First-principles data

Within r2SCAN-L, CrRu2Ga in Fm-3m is found to have a calculated band gap of 0.0 eV.
As measured, BN (P63/mmc) has an optical gap of 5.9 eV (hexagonal (hBN), electron energy loss spectroscopy). hexagonal boron nitride was studied in rev-vdW-DF2, where its calculated band gap equals 4.2 eV.
ordered Ga0.5Al0.5N in P4/mmm (under 12 GPa) was studied in hybrid DFT (HSE06), where its calculated band gap equals 2.9 eV.
LaAuNiZn in R3m was studied in r2SCAN+SOC, where its volume equals 20 Å³/atom.
In experiments on PbCl2 (Pnma) at ambient pressure, the bulk modulus is 34 GPa. cotunnite (PbCl2) in Pnma (at 8 GPa) was studied in PET-OMAD-S (machine-learned potential), where its bulk modulus equals 75 GPa.
Within PET-OMAD-S (machine-learned potential), B2 ScAg in Pm-3m is found to have a bulk modulus of 86 GPa.
In experiments on unstrained CaS (Fm-3m), the volume is 23.03 Å³/atom (diffraction). Within MACE-MPA-0 (machine-learned potential), calcium sulfide (CaS) in P6_3/mmc (uniaxial strain ∥ [11-20]: +1%) is found to have a volume of 24 Å³/atom.
Within rev-vdW-DF2, Rb2TlKH4 in Cmmm (fixed CsRb2KH4 cell) is found to have a lowest optical phonon at the zone centre (negative if imaginary) of -331.5 cm⁻¹.